| Crystal | Space group | Case | Method | Remark | V/N [A^3/atom] | experiment |
|---|---|---|---|---|---|---|
| LiSb3O8 | C2/m | - | mBEEF | doubtful: it relaxed to a cell whose proportions differ from the given one's by over 8% | 14.4 | LiSb3O8 (P21/c): volume = 11.20 Å³/atom (diffraction) |
| InHfSe2 | R-3m, No. 166 | - | DFT-r2SCAN | - | 27.7 | - |
| NiPt | P2/m | +1% uniaxial strain along [001] | MEAM (force field) | - | 13.1 | - |
| CaSrNI | P63mc, No. 186 | - | DFT (LDA) | - | 23.0 | - |
| Zn5Pd4Rh | P4/mmm, No. 123 | +1% uniaxial strain parallel to [001] | vdW-DF2 | - | 15.8 | - |
| Al2FeV3C2 | P3m1, No. 156 | biaxially strained by +2% in the (0001) plane | DFT-r2SCAN | - | 11.9 | - |
| Al4NiCoRu2 | P4/mmm, No. 123 | - | OFR2 | - | 12.4 | - |
| Mo3Nb5 | P4/mmm, No. 123 | - | SevenNet-0 (machine-learned potential) | - | 17.4 | - |
| Ag2KPO4 | I-42m, No. 121 | - | DFT-PBEsol | - | 14.1 | - |
| ordered Hg0.6Cd0.4Se | R-3m, No. 166 | - | DFT-PBEsol | - | 22.8 | - |
| Sb4SeSTe4 | Pm, No. 6 | - | HSE06+D3 | - | 30.4 | - |
| MnZr2S4 | Fd-3m, No. 227 | ferromagnetic | DFT-PBEsol | - | 20.1 | - |
| Cu8Ni2IrRu | I4/mmm, No. 139 | - | DFT-PBEsol | - | 11.6 | - |
| NiCu6 | C2/m | -1.5% uniaxial strain along [010] | DFT-HSE06 | - | 11.7 | - |
| Pt7Ni | Fm-3m | - | HSEsol | doubtful: the run may have ended in a false, metastable or unconverged electronic or spin state | 14.4 | - |
| VP | I41md, No. 109 | - | DFT-HSE06 | - | 12.8 | VP (P63/mmc): volume = 13.62 Å³/atom (diffraction) |